Simulation summary

Q: What does HSE06+D3 give for C₁₄H₂₄Ge₂ (C2/m, no. 12)?
A: The average volume per atom is 10.0 Å3/atom.

Task: estimate the r2SCAN result for niobium(IV) oxide (NbO₂) (P2₁/c, no. 14).
Answer: average volume per atom 11.7 Å3/atom
Experimentally, NbO2 (I41/a) has a volume of 11.59 Å³/atom (diffraction).